| crystal | symmetry | system | method | remark | V/N [Å^3/atom] | measured |
|---|---|---|---|---|---|---|
| Zr2MnSi2 | C2/m | - | r²SCAN+rVV10 | - | 16.1 | - |
| Ta₄CoCu₃Al₄ | Amm2, No. 38 | - | GGA-PBEsol | - | 14.1 | - |
| In5PAs3Sb | Imm2 | - | MS-PBEl | - | 29.7 | - |
| TaFe₂B | Cmcm, No. 63 | - | HSE | doubtful | 11.6 | - |
| CdCr₂Te₄ | Fd-3m, No. 227 | - | MACE-MPA-0 (machine-learned potential) | - | 28.9 | - |
| Pt₂Ta₂SSe₇ | P3m1, No. 156 | - | rev-vdW-DF2 | - | 21.9 | - |
| KSnTa₂O₆ | Fm-3m, No. 225 | - | GGA-PBEsol | - | 12.9 | - |
| HgZnO2 | R-3m | -0.8% biaxial strain in the (10-10) plane | SevenNet-0 (machine-learned potential) | doubtful: a label or description may not fit the structure that was computed | 14.1 | - |
| ZnO | P3m1 | +1.2% biaxial strain in the (0001) plane | BLYP | - | 12.8 | unstrained ZnO (P63mc): volume 11.90 Å³/atom (293 K, diffraction) |
| Hf₂GeAs₃ | P-4m2, No. 115 | - | GGA-PBEsol | - | 18.2 | - |
| AgCuHgHfS₄ | I-4, No. 82 | - | PET-OMAD-S (machine-learned potential) | - | 22.0 | - |
| In₂Ge₂S₇ | Fd-3m, No. 227 | - | SevenNet-0 (machine-learned potential) | - | 20.8 | - |
| PbCd3S4 | Cm | - | GGA-PBEsol | - | 26.3 | - |
| C₁₆H₄Cl₄N₄ | P-1, No. 2 | - | r²SCAN+rVV10 | - | 12.3 | volume 12.89 Å³/atom (296 K, diffraction) |
| NiAs-type VS | P63/mmc | - | vdW-DF3-opt1 | - | 13.0 | volume 14.21 Å³/atom (diffraction) |
| Zr₅In₂Ge | I4/mmm, No. 139 | - | r²SCAN | - | 21.1 | - |